Calculated properties

When a (110) film of Hf2Au (t ≈ 9 Å, outermost Au atoms replaced with Cu) is calculated with optB88-vdW, the work function is 3.33 eV.
When a sheet of PbBr2 in Cmce (layer count 1) is calculated with HSE06@PBE, the calculated band gap is 3.66 eV. Experimentally, bulk PbBr2 (Pnma) has an optical gap of 3.93 eV (8 K, two-photon excitation spectroscopy).
We ran LDA on Ga4Se3S in Cm and found that its hole mass (harmonic mean over directions) is 0.265 m_e.
When a neutral As vacancy (V_As) in Li6SbAs in R-3m (32-atom supercell, referenced to the pure elements) is calculated with AM05, the defect formation energy is 3.81 eV.
We ran PBEsol on LaCo4Zn in P-6m2 and found that its net moment is 0.77 μB/atom.
We ran PBEsol on SrZn2Ag in P4/mmm and found that its volume is 20.7 Å³/atom.
When the (11-20) surface of Si2CGe in R3m (film 10.0 angstroms in thickness) is calculated with SevenNet-l3i5 (machine-learned potential), the surface energy is 0.65 J/m2.
When the (100) surface of Al2GaAs3 in I-4m2 (film 6.0 angstroms in thickness) is calculated with PBEsol, the electron affinity is 5.05 eV.
We ran HSE06 on AgSbO3 in Fd-3m and found that its calculated widest gap near the Fermi level is 1.899 eV and its calculated gap between filled and empty levels is 1.899 eV. In experiments on it, the optical gap is 2.3 eV (at room temperature, by spectroscopic ellipsometry, on a polished pressed pellet).
We ran PBEsol on ZnGeN2 in R3m and found that its energy of formation is -0.12 eV/atom.
When the (110) surface of rock-salt InN in Fm-3m (film 8.2 angstroms in thickness) is calculated with MACE-MPA-0 (machine-learned potential), the surface energy is 1.49 J/m2.
We ran PBEsol on the (11-20) surface of InGaP2 in P3m1 (8.1 Å film) and found that its ionization energy is 5.47 eV.
We ran PET-OMAD-S+D3(BJ) (machine-learned potential) on the (001) surface of cubic SrSi2 (film 6.5 angstroms in thickness) and found that its surface energy is 1.16 J/m2.
When the (010) surface of TiTaAl4 in Amm2 (film 5.8 angstroms in thickness) is calculated with PBEsol, the work function is 4.37 eV.
When the (001) surface of cotunnite-type ThS2 (film 12.8 angstroms in thickness) is calculated with PBE0, the electron affinity is 2.92 eV.
When Na4Se5S in Cm is calculated with r²SCAN+rVV10, the hole mass (harmonic mean over directions) is 1.154 m_e and the energy of mixing from Na2S3 and Na2Se3 in the Cmc21 structure is 16.46 meV/atom.
When the (11-20) surface of MnZnS2 in P3m1 (film 3.8 angstroms in thickness) is calculated with HSE06 (remark: not the ground state), the largest spin moment on one atom is 4.476 μB.
When the (010) surface of TaWN2 in Pmc21 (5.8 Å film) is calculated with PBE, the mean distance to the nearest neighbour is 2.124 Å, the distance between the film's outermost nuclei is 4.132 Å and the shortest distance between two atoms is 2.093 Å.
We ran PBE on the (001) surface of rock-salt TaC in Fm-3m (film 9.0 angstroms in thickness) and found that its surface energy is 1.53 J/m2. In the lab, TaC (phase not stated) shows a mean surface energy of 1.29 J/m² (1373 K).
We ran PET-MAD-S 1.6 (machine-learned potential) on the (11-20) surface of layered LiMoO2 in R-3m (5.5 Å film) and found that its surface energy is 1.43 J/m2.
We ran PBE+D3(BJ) on a sheet of NbMoReS6 in Cm (3L) and found that its hole mass (harmonic mean over directions) is 0.923 m_e.
When Ni2PtFe3 in C2/m is calculated with EAM (force field), the volume is 11.3 Å³/atom.
We ran vdW-DF on a sheet of InGaS2 in R3m (3L) and found that its cleavage energy is 0.25 J/m2.
We ran WC on RuNi2Al3 in P2/m and found that its calculated band gap is 0.00 eV.
We ran r²SCAN+rVV10 on a sheet of GeSb2Te4 in R3m (1 layer) (remark: doubtful: it includes the strain energy of another functional's geometry) and found that its energy of formation is -0.05 eV/atom.
We ran PBEsol on the (111) surface of L12 AuCu3 (film 8.6 angstroms in thickness) and found that its surface energy is 1.42 J/m2.
When Ga at the Al position (Ga_Al) (site 1 of 4) in Nb3Al5 in Pmmm (on 1 of 20 sublattice sites) is calculated with SevenNet-l3i5 (machine-learned potential), the substitution energy is 0.02 eV.
We ran PBE on V2CrTa3C6 in P-6 and found that its volume is 11.0 Å³/atom.
We ran PBE+D3 on a sheet of InGaSe2 in Cm (layer count 1) (remark: doubtful) and found that its ionization energy is 5.86 eV.
We ran PBEsol on tetragonal zircon BiVO4 in I41/amd and found that its calculated band gap is 2.50 eV.
When Sc4Al3GaO12 in R3 is calculated with PBE (remark: doubtful: it includes the strain energy of another functional's geometry), the energy of mixing from ScAlO3 and ScGaO3 in the R32 structure is 0.076 meV/atom.
We ran LDA on Sn at the In position (Sn_In) in In2SbAs in P-4m2 (on 1 of 16 sublattice sites) (remark: doubtful) and found that its substitution energy is 0.43 eV.